First-principles data

| compound | symmetry | system | expt. | method | remark | result |
|---|---|---|---|---|---|---|
| La6SbAs3Se2 | C2 | - | - | r2SCAN | - | mean density of states in a window of roughly ±0.4 eV centred on E_F 0.352 states/eV per atom |
| ordered In0.4Ga0.6P0.8As0.2 | Imm2 | - | - | PBEsol | - | formation energy -0.30 eV/atom |
| FrCs3I4 | Cmmm | - | - | PET-MAD-S 1.6 (machine-learned potential) | - | lowest zone-center optical phonon frequency (negative if imaginary) 17.24 cm-1 |
| La2Ba2S3OCl2 | Pm | - | - | PBEsol | - | computed minimum direct energy gap 2.407 eV |
| ordered Ga0.25Al0.75N | R3m | on the lattice of InAl3N4 | Ga0.25Al0.75N (alloy, wurtzite, P63mc): band gap 5.25 eV (film, 300 K, deep-UV photoluminescence) | r2SCAN+D3(BJ) | - | computed minimum direct energy gap 3.067 eV |
| Ba2Cu3S5 | Cmmm | - | - | HSE06 | - | formation energy -0.97 eV/atom |
| GaAlBAs3 | Imm2 | - | - | PBEsol | - | cell volume per atom 19.5 Å^3/atom |
| Sn2PbSiO8 | Cmmm | on the lattice of Sn2GeSiO8 | - | B1WC | - | computed minimum direct energy gap 2.964 eV |
| Ni6InSn | P-6m2 | - | - | r2SCAN | - | formation energy -0.09 eV/atom |
| La2Ag3AuSi4 | C222 | - | - | r2SCAN | - | mean density of states in a window of roughly ±0.4 eV centred on E_F 0.244 states/eV per atom; highest Γ-point phonon frequency of the simulation cell 425.2 cm-1; energy relative to the composition-weighted average of LaAg2Si2 and LaAu2Si2 in their I4/mmm forms -6.379 meV atom⁻¹ |
| Y2S2Se | Immm | - | - | r2SCAN | - | lowest zone-center optical phonon frequency (negative if imaginary) 65.13 cm-1; average lattice thermal conductivity at 300 K 8.391 W/(m K); directionally averaged lattice thermal conductivity at 300 K without isotope scattering 8.482 W/(m K) |
| NaIrF6 | R-3 | - | - | CHGNet 0.3.0 (machine-learned potential) | - | cell volume per atom 15.8 Å^3/atom |
| RbInO2 | R3m | - | - | optB86b-vdW | - | formation energy -1.71 eV/atom |
| Nb2Ru | P-3m1 | - | - | HSE06 | without LO-TO splitting | highest-frequency Γ mode without LO–TO splitting 256 cm-1 |
| NbZrAg | I4mm | on the lattice of HfZrAg | - | r2SCAN | - | mean density of states in a window of roughly ±0.2 eV centred on E_F 1.445 states/eV per atom; average Fermi velocity 2.459 10⁵ m/s; isotropically averaged Drude plasma energy 4.019 eV; Drude ħω_p (ab-plane component) 4.140 eV; intraband plasma frequency ω_p (E ∥ c) 3.765 eV; direction-averaged ρλ 9.318 10⁻¹⁶ Ω m² |
| sinoite (Si2N2O) | - | -1.5% biaxial strain in the (010) plane | - | PBEsol | without LO-TO splitting | highest-frequency Γ mode without LO–TO splitting 1072 cm-1 |